Simulation summary

[GGA-PBEsol] PtCu3 [Pmm2], -3% uniaxial strain along [010], other dimensions held: DOS near E_F (about ±0.2 eV) = 0.340 states/eV per atom, ⟨v_F⟩ = 6.138 10⁵ m/s, axial stress under uniaxial loading (tensile positive) = -10.80 GPa
[evGW0@PBEsol] rhombohedral Ag₃K₃SbAs [R3m, No. 160], at 1.5 GPa: strong-absorption onset (α = 10 μm⁻¹) = 2.202 eV, power reflection coefficient at 589 nm = 32.12 %, index of refraction n for 589 nm light = 3.574, extinction coefficient at 589 nm = 0.373, index of refraction n for 193 nm light = 1.007, extinction coefficient at 193 nm = 1.340
[r2SCAN meta-GGA] trigonal Ga₄P₂AsSb [P3m1, No. 156]: mean atomic volume = 22.9 Å^3/atom
[r2SCAN meta-GGA] orthorhombic NiPtCoFe [Pmmm, No. 47], +1% biaxial strain in the (001) plane, other dimensions held (remark: doubtful): ⟨v_F⟩ = 4.614 10⁵ m/s
[DFT-LDA] cubic AgBC₄N₄ [P4̄3m, No. 215], -0.8% uniaxial strain along [001]: calculated smallest valence-to-conduction band gap at the same k-point = 4.438 eV
[GGA-PBEsol] cubic RhRbCs₂O₆ [Fm3̄m, No. 225] (remark: doubtful: the average over energy may be far from the value at the Fermi level itself, and can even change the other way): DOS near E_F (about ±0.2 eV) = 1.353 states/eV per atom
[GGA-PBEsol] monoclinic YBa₂SrTe₄ [P2/m, No. 10]: lowest Γ-point phonon frequency excluding acoustic modes (imaginary reported as negative) = 48.79 cm⁻¹
[r2SCAN+D3(BJ)] orthorhombic CS₂ [Cmce, No. 64], -2.4% biaxial strain in the (001) plane: median optical transition energy = 4.363 eV, strain energy E_s = 0.318 meV/atom, average in-plane stress (tensile positive) = -0.096 GPa
[vdW-DF] cubic Au₃LaO₄ [Pm3̄n, No. 223]: E_form = -1.09 eV/atom
[PET-OMAD-S+D3(BJ) (machine-learned potential)] KAuCl4 [P21/c]: E_form = -1.02 eV/atom; vs observed: formation enthalpy -609 kJ/mol (isoperibol solution calorimetry)
[MS-PBEl] hexagonal Al₂Ag₃La [P6/mmm, No. 191]: DOS near E_F (about ±0.2 eV) = 0.527 states/eV per atom
[MACE-MPA-0 (machine-learned potential)] TiPdGe [Pnma]: mean atomic volume = 15.7 Å^3/atom; vs observed: TiPdGe (P-62m): volume 15.52 Å³/atom (293 K, diffraction)
[r2SCAN meta-GGA] monoclinic Ir₂NiSe₄ [C2/m, No. 12], -2.4% uniaxial strain along [001], other dimensions held: DOS near E_F (about ±0.2 eV) = 0.635 states/eV per atom
[HSE06+D3] orthorhombic PbH₃F [Pnma, No. 62]: calculated smallest valence-to-conduction band gap at the same k-point = 5.726 eV, direction-averaged hole mass m_h (harmonic mean) = 1.655 mₑ
[DFT-LDA] Fe2AgAl3 [P4/mmm]: DOS near E_F (about ±0.2 eV) = 0.828 states/eV per atom, spin polarization ratio near the Fermi energy = -36.76 %, maximum local spin moment = 0.305 μB
[GAM] tetragonal AgCs₅O₂Te [P4/mmm, No. 123]: bulk modulus K = 15 GPa
[N12] rhombohedral Zr₃Hf₃N₂ [R32, No. 155], at 3 GPa: calculated VBM–CBM gap = 0.00 eV
[GGA-PBEsol] CrNi3 [Pmmm], +0.5% biaxial strain in the (001) plane (remark: doubtful): magnetic moment = 0.00 μ_B/atom
[GGA-PBEsol] orthorhombic Pd₆Fe₂V [Fmmm, No. 69], -3% uniaxial strain along [001], other dimensions held (remark: doubtful): DOS near E_F (about ±0.2 eV) = 0.769 states/eV per atom, spin polarization ratio near the Fermi energy = -44.11 %, maximum local spin moment = 2.812 μB, strain energy E_s = 10.38 meV/atom, axial stress under uniaxial loading (tensile positive) = -8.385 GPa
[PBEsol+SOC] tetragonal Fe₃N₂ [I4/mmm, No. 139], spins alternating (100) planes (remark: doubtful: it includes the strain energy of another functional's geometry): relative energy vs. the run started from ferromagnetic order = 24.62 meV per Fe atom
[r2SCAN+D4] triclinic C₁₈H₁₂Br₄ [P1̄, No. 2], at 6 GPa: mean atomic volume = 9.8 Å^3/atom
[PBEsol+D3(BJ)] Cd2SiGeP3Sb [P1]: direction-averaged hole mass m_h (harmonic mean) = 0.157 mₑ
[PET-OMat-S (machine-learned potential)] tetragonal Pt₄Zr₃As₄ [I4̄2m, No. 121], on the lattice of Zr3Pt4Sb4: stiffness matrix element C44 = 44.42 GPa, ν_H = 0.314, polycrystalline P-wave velocity = 3.602 km s⁻¹, v_t (polycrystal) = 1.876 km s⁻¹, θ_D^el = 218.1 K
[HSE06 hybrid DFT] hexagonal Al₃Fe₂RhTa₃ [P6̄2m, No. 189] (remark: without LO-TO splitting): highest-frequency Γ mode without LO–TO splitting = 396 cm⁻¹